crystal	symmetry	system	theory	remark	result	lab value
Au2Ti(001) surface	I4/mmm	d_slab = 4.2 Å	PBEsol	-	average distance from each atom to its closest neighbor 2.802 Å; vertical distance between the film's topmost and bottommost nuclei 2.848 Å; closest atom–atom distance 2.802 Å	-
AlCuNi(100) surface	I4mm	d_slab = 5.8 Å	PBEsol	-	surface formation energy 2.13 J/m2	-
NaLiTaNbO6	C2	neutral O vacancy (site 2 of 3), 30-atom cell, from the pure elements	PBE	-	defect formation enthalpy ΔHf 5.71 eV	-
Zn5SeTe4(11-20) surface	R3m	d_slab = 8.5 Å	PBE	-	CBM depth below vacuum 3.29 eV	-
Ni2CoSi6(10-10) surface	P-3m1	d_slab = 13.2 Å	revPBE	doubtful: it includes the strain energy of another functional's geometry	surface formation energy 1.46 J/m2	-
Ag3PS4	Pmn2_1	-	PBE0@PBE	-	theoretical electronic band gap 3.01 eV	optical gap = 2.43 eV (at room temperature, by diffuse reflectance)
Cr2MnS4	Fd-3m	neutral interstitial S (S(i)), 28 atoms/cell	PBEsol	-	net magnetic moment of the simulation cell (spin only) 3.999 μB; highest spin moment of any atom 3.916 μB	-
CSi2O6	C2	-	PBEsol	-	unit-cell edge length a 7.565 Å; length of lattice vector b 4.836 Å; unit-cell edge length c 5.086 Å	-